First-principles data

| crystal | space group | case | theory | remark | result | experimental value |
|---|---|---|---|---|---|---|
| InMg2SrGe | I4mm | - | DFT (LDA) | - | N(E) within ~0.2 eV of E_F 0.271 states/eV per atom | - |
| BaRh2Sn | R-3m | +1.5% uniaxial strain along [0001], other dimensions held | DFT-r2SCAN | - | N(E) within ~0.2 eV of E_F 0.684 states/eV per atom; average band velocity magnitude at E_F 4.436 10⁵ m/s; total energy per atom referenced to zero strain 1.538 meV/atom; uniaxial stress (+ tensile, − compressive) 1.304 GPa | - |
| ZnPt4Ag3 | I4/mmm | at the lattice parameters of Mg3Pt4Zn | HSE12s | - | N(E) within ~0.2 eV of E_F 0.275 states/eV per atom | - |
| Ti2MoGa | P4/mmm | - | DFT-PBEsol | - | N(E) within ~0.2 eV of E_F 0.641 states/eV per atom; average band velocity magnitude at E_F 3.662 10⁵ m/s; G_Hill 61.42 GPa; VRH-averaged elastic modulus E 162.7 GPa; elastic stiffness c11 248.7 GPa; elastic stiffness c12 123.0 GPa | - |
| A15 IrMo3 | - | at a pressure of 2.5 GPa | SCAN | - | N(E) within ~0.2 eV of E_F 0.963 states/eV per atom | - |
| Ti4C3 | C2/m | at the lattice parameters of V4C3 | DFT-PBEsol | - | N(E) within ~0.2 eV of E_F 0.299 states/eV per atom | - |
| SnRhSr | P4/nmm | - | DFT-PBEsol | doubtful: the average over energy may be far from the value at the Fermi level itself, and can even change the other way | N(E) within ~0.2 eV of E_F 0.732 states/eV per atom | - |
| RhAs | P6_3/mmc | at the lattice parameters of RhSb | DFT-PBEsol | - | N(E) within ~0.2 eV of E_F 0.731 states/eV per atom; average band velocity magnitude at E_F 5.299 10⁵ m/s | - |
| PtZrBa | P4/nmm | - | r2SCAN+SOC | - | N(E) within ~0.2 eV of E_F 0.948 states/eV per atom | - |
| Sn2CuNi3 | P6/mmm | - | HISS | - | N(E) within ~0.2 eV of E_F 0.301 states/eV per atom | - |
| WC-type WN | - | shear strain of +1.8% between the [1-100] and [11-20] directions | DFT-PBEsol | - | N(E) within ~0.2 eV of E_F 0.494 states/eV per atom; average band velocity magnitude at E_F 7.322 10⁵ m/s; total energy per atom referenced to zero strain 2.599 meV/atom; τ 4.572 GPa | - |
| AlTaTiC | P6_3mc | - | DFT-HSE06 | - | N(E) within ~0.2 eV of E_F 0.275 states/eV per atom | - |
| LiAu | P2_13 | at the lattice parameters of AuZn | DFT (LDA) | - | N(E) within ~0.2 eV of E_F 0.237 states/eV per atom | - |
| ZnFe | Pm-3m | - | DFT (LDA) | - | N(E) within ~0.2 eV of E_F 0.902 states/eV per atom; average band velocity magnitude at E_F 2.828 10⁵ m/s; spin polarization near E_F -76.25 %; maximum local spin moment 1.726 μB | - |
| L12-ordered Pt3Cr | - | +1.5% biaxial (001) strain at constant perpendicular cell length | LAK | - | N(E) within ~0.2 eV of E_F 1.382 states/eV per atom; spin polarization near E_F 47.91 %; maximum local spin moment 3.322 μB; total energy per atom referenced to zero strain 8.379 meV/atom; direction-averaged in-plane stress σ_ip (positive for tension) 5.682 GPa | unstrained Pt3Cr (Pm-3m): ordered moment 2.88 μB (for Cr, polarized neutron diffraction) |
| Al5NbTi2 | Pmmm | - | DFT (LDA) | - | N(E) within ~0.2 eV of E_F 0.431 states/eV per atom | - |
| IrBaF6 | R-3m | under biaxial strain of -1.5% in the (11-20) plane | DFT (LDA) | - | N(E) within ~0.2 eV of E_F 0.943 states/eV per atom; spin polarization near E_F -92.09 %; maximum local spin moment 0.676 μB | - |
| Zn2Pt | P-3m1 | - | vdW-DF-C09 | - | N(E) within ~0.2 eV of E_F 0.421 states/eV per atom | - |
| BaCu4As2 | Cmmm | +1.2% biaxial strain in the (100) plane | DFT (LDA) | - | N(E) within ~0.2 eV of E_F 0.373 states/eV per atom | - |
| La4Hf | R-3m | at 2 GPa | OFR2 | - | N(E) within ~0.2 eV of E_F 1.391 states/eV per atom | - |
| Mo4TiNb | Cmmm | - | DFT-PBEsol | - | N(E) within ~0.2 eV of E_F 0.582 states/eV per atom; G_Hill 102.4 GPa; VRH-averaged elastic modulus E 267.5 GPa; Poisson's ratio (Voigt–Reuss–Hill average) 0.306; longitudinal wave speed c_L in a polycrystal 6.280 km/s; S-wave velocity of the polycrystalline material 3.322 km/s | - |
| NiPSe3 | C2/m | under biaxial strain of +1.2% in the (001) plane | optB86b-vdW | not the ground state | N(E) within ~0.2 eV of E_F 0.604 states/eV per atom; spin polarization near E_F 6.63 %; maximum local spin moment 0.949 μB | - |
| LiBaZnF6 | P312 | - | vdW-DF-cx | doubtful: a missing or small moment may come from starting with too little spin, or none | N(E) within ~0.2 eV of E_F 1.025 states/eV per atom | - |
| La3GeS2 | P-3m1 | - | DFT-HSE06 | - | N(E) within ~0.2 eV of E_F 0.329 states/eV per atom | - |
| MoTa3As4 | C2 | - | DFT (LDA) | - | N(E) within ~0.2 eV of E_F 0.464 states/eV per atom | - |
| Mg2BaLi2Ge2 | R-3m | - | DFT-PBEsol | - | N(E) within ~0.2 eV of E_F 0.132 states/eV per atom | - |
| La2SbTe | R3m | - | rSCAN | - | N(E) within ~0.2 eV of E_F 0.718 states/eV per atom; average band velocity magnitude at E_F 3.041 10⁵ m/s | - |
| VTaGe2Si2 | C2/m | - | r2SCAN+SOC | - | N(E) within ~0.2 eV of E_F 0.325 states/eV per atom | - |
| Ta5Cu | C2/m | - | DFT-PBEsol | - | N(E) within ~0.2 eV of E_F 0.808 states/eV per atom; G_Hill 64.52 GPa; VRH-averaged elastic modulus E 175.0 GPa; Poisson's ratio (Voigt–Reuss–Hill average) 0.356; longitudinal wave speed c_L in a polycrystal 4.250 km/s; S-wave velocity of the polycrystalline material 2.010 km/s | - |
| Nb2VN3 | Cm | - | DFT-PBEsol | - | N(E) within ~0.2 eV of E_F 0.167 states/eV per atom; intraband plasma frequency ω_p (isotropic average) 1.726 eV; ρ_0λ averaged over transport directions 47.62 10⁻¹⁶ Ω m² | - |
| Au5Y | F-43m | - | DFT-HSE06 | - | N(E) within ~0.2 eV of E_F 0.515 states/eV per atom | - |
| Cu3AgRu2 | Amm2 | - | DFT-r2SCAN | - | N(E) within ~0.2 eV of E_F 1.128 states/eV per atom | - |